DFT results

[GFN1-xTB (tight binding)] CSi3 in P-4m2, neutral C-on-Si antisite (next to 4 Si), 32-atom cell: N(E) within ~0.4 eV of EF = 0.073 states/eV per atom
[HSE06@PBE] Sb₄Te₃S₃, two-dimensional crystal: electron affinity (EA) = 4.11 eV
[HSE06@PBE] aluminium nitride in F4̄3m, #216, (110) face, 18.5 Å thick film: theoretical minimum direct band gap = 4.278 eV; vs experiment: AlN (F-43m): smallest direct gap 5.93 eV (film, spectroscopic ellipsometry)
[DFT-PBEsol] TiTa₂NbCo₈ in P3m1, #156, neutral Nb on the Ta site (next to 12 Co, 1 Nb and 3 Ti), 36-atom cell, chemical potentials of the pure elements: E_form = 0.18 eV
[DFT-PBE] K2NaAlAs2 in Ibam: E_form = -0.58 eV/atom
[PET-MAD-S 1.6 (machine-learned potential)] SnSi₂ in P3̄m1, #164: mean atomic volume = 24.8 Å3/atom
[rev-vdW-DF2] SnGeSSe in Pmc2₁, #26: effective mass of electrons = 0.29 m0
[SevenNet-l3i5 (machine-learned potential)] Y₃AlF₁₂ in Im3̄m, #229: mean atomic volume = 18.9 Å3/atom
[DFT-r2SCAN] In₅AlN₆ in P3m1, #156, neutral vacancy on the In sublattice (site 1 of 5), 36 atoms/cell: theoretical energy of the lowest unoccupied state relative to the highest occupied state = 0.129 eV
[r2SCAN+D3(BJ)] Ta₄C₃Si in P6₃/mmc, #194, As-for-Si substitution, 25% As doping: N(E) within ~0.4 eV of EF = 0.332 states/eV per atom
[DFT-PBE] GeSi2 in C2/m: smallest separation between two non-hydrogen atoms = 2.357 angstrom
[PW91] CuPt-ordered InGaSb₂, (112̄0) face, 8.9 Å thick film (remark: doubtful: it includes the strain energy of another functional's geometry): surface energy = 0.36 J m-2
[SevenNet-l3i5+D3(BJ) (machine-learned potential)] Hg₄Mg₅ZnS₄Te₆ in Pm, #6: mean atomic volume = 29.2 Å3/atom
[DFT (LDA)] In₂AlSb₃ in I4̄m2, #119: theoretical largest eigenvalue gap in the neighborhood of the Fermi level = 0.298 eV, theoretical energy of the lowest unoccupied state relative to the highest occupied state = 0.298 eV
[DFT-PBEsol] KMgAs in P63mc, (11-20) surface, 4.5 Å film: theoretical minimum direct band gap = 1.028 eV
[DFT-r2SCAN] cinnabar-type mercury(II) selenide, (101̄0) face, 13.5 Å thick film: surface energy = 0.32 J m-2
[DFT-PBE] Y₂Sc₃InN₆ in Cm, #8, neutral Y on the Sc site (site 3 of 3), 24 atoms/cell: theoretical largest eigenvalue gap in the neighborhood of the Fermi level = 0.612 eV, theoretical energy of the lowest unoccupied state relative to the highest occupied state = 0.612 eV
[PET-OMat-S+D3(BJ) (machine-learned potential)] ZrSn3S8 in P2/m: min. optical phonon freq. at Γ (imag. as negative) = 47.84 cm^-1
[DFT-PBE] Ga₂Al₂SbAs₃ in R3m, #160 (remark: doubtful: the cell and its end members may not have kept one structure): mixing energy relative to GaAlSb₂ and GaAlAs₂ in the R3m structure = 19.31 meV per atom
[DFT-r2SCAN] FeB-type titanium monosilicide in Pnma, #62: N(E) within ~0.4 eV of EF = 0.383 states/eV per atom
[DFT-PBE] IrPtSi₂ in Cm, #8, neutral vacancy on the Pt sublattice (site 3 of 3), 32-atom cell, chemical potentials of the pure elements (remark: doubtful: it includes the strain energy of another functional's geometry): E_form = 2.04 eV
[DFT-PBEsol] W₃MoSi₈ in P2/m, #10, Ta-for-W substitution (site 1 of 2), sublattice concentration 1/6: energy of substitution = -0.11 eV
[DFT-PBEsol] GaAlNAs in P3m1, #156, (112̄0) face, 7.1 Å thick film (remark: doubtful: it includes the strain energy of another functional's geometry): surface energy = 0.14 J m-2
[optB88-vdW] titanium(IV) carbide in P6₃/mmc, #194, B-for-C substitution, sublattice concentration 1/16: N(E) within ~0.4 eV of EF = 0.165 states/eV per atom
[DFT-PBE] MgCd₂ZnS₂O₂ in Amm2, #38, N-for-S substitution (next to 2 Zn), sublattice concentration 1/8: total magnetic moment per cell = 0.926 μB, largest local spin magnetic moment μ_spin = 0.310 μB
[DFT-PBE] K₂La₂Zr₃SnO₁₂ in I4mm, #107 (remark: doubtful): effective mass of electrons = 0.77 m0
[DFT-PBEsol] Fe₂PtPd in I4/mmm, #139, (100) face, 7.6 Å thick film: workfunction = 4.86 eV
[PBEsol+D3] Cd₂HgS₃ in P3m1, #156, neutral vacancy on the S sublattice (next to 4 Cd), -1% biaxial strain in the (0001) plane (cubic {111}), 24-atom supercell: theoretical largest eigenvalue gap in the neighborhood of the Fermi level = 0.685 eV, theoretical energy of the lowest unoccupied state relative to the highest occupied state = 0.685 eV
[DFT-PBEsol] HfSn3Se2S6, sheet (remark: doubtful: the cell and its end members may not have kept one structure): ΔE_mix vs. isostructural 2D HfSn₃Se₈ and 2D HfSn₃S₈ = 7.242 meV per atom
[PBE+D4] Cd₃ZnS₂Se₂ in P3m1, #156: theoretical largest eigenvalue gap in the neighborhood of the Fermi level = 0.671 eV, theoretical energy of the lowest unoccupied state relative to the highest occupied state = 0.671 eV
[PBE+D3(BJ)] tetragonal γ-lithium metaaluminate, (001) face, 9.4 Å thick film: theoretical band gap = 3.81 eV
[DFT-PBEsol] SnGeO₄ in P2₁/c, #14, (001) face, 9.8 Å thick film: IP = 7.56 eV